| Formula | Space group | Method | Mean atomic volume [A^3/atom] | measured |
|---|---|---|---|---|
| SrP2O6 (strontium metaphosphate) | P2_1/c | r²SCAN | 14.2 | - |
| Zn3Ti3N | Fd-3m | r²SCAN | 13.2 | - |
| pyrite-type MgTe2 | Pa-3 | r²SCAN0 | 29.2 | volume 28.89 Å³/atom (diffraction) |
| Zn3Se2S | Cc | HSE | 22.0 | - |
| Ga2SeS | P-3m1 | r²SCAN+rVV10 | 23.1 | - |
| clinopyroxene FeCaGe2O6 | - | r²SCAN+U | 12.2 | - |
| FeCo5Ga2 | P4/mmm | r²SCAN+rVV10 | 11.4 | - |
| Heusler FeCo2Ge | - | revTPSS | 11.3 | - |
| monoclinic dirubidium molybdate | - | r²SCANh | 20.2 | volume 20.24 Å³/atom (diffraction) |
| AlNbO4 | P2/c | r²SCAN | 10.0 | - |
| Ta3TiC4 | I4/mmm | r²SCAN | 10.9 | - |
| Ti3PtC | R-3c | r²SCAN | 14.2 | - |
| CuSb | P6_3/mmc | rev-vdW-DF2 | 19.6 | - |
| Tb2FeCo2 | Cmce | r²SCAN | 18.0 | - |
| In3AuZr4 | P4/mmm | r²SCAN | 21.3 | - |
| SrSeO4 (strontium selenate) | I4_1/a | r²SCAN | 13.9 | SrSeO4 (P21/c): volume 14.52 Å³/atom (diffraction) |
| ZnErAsO | P4/nmm | HSE | 16.9 | - |
| Ca4S3 | I-43d | r²SCAN+rVV10 | 21.8 | - |
| PbCl2-type BaBrCl | Pnma | r²SCAN+rVV10 | 30.8 | - |
| Ho4BS3 | R-3m | r²SCAN | 20.3 | - |
| K3AgS4C4N4 | P2_1/c | r²SCAN | 21.9 | volume 21.78 Å³/atom (293 K, diffraction) |
| Ga2Co3Nb2 | R3m | GGA-PBEsol | 13.7 | - |
| ottemannite ditin trisulfide | - | HSE06+D3 | 22.3 | volume 23.34 Å³/atom (diffraction) |
| Ga4GeS4 | Pa-3 | r²SCAN+rVV10 | 20.8 | - |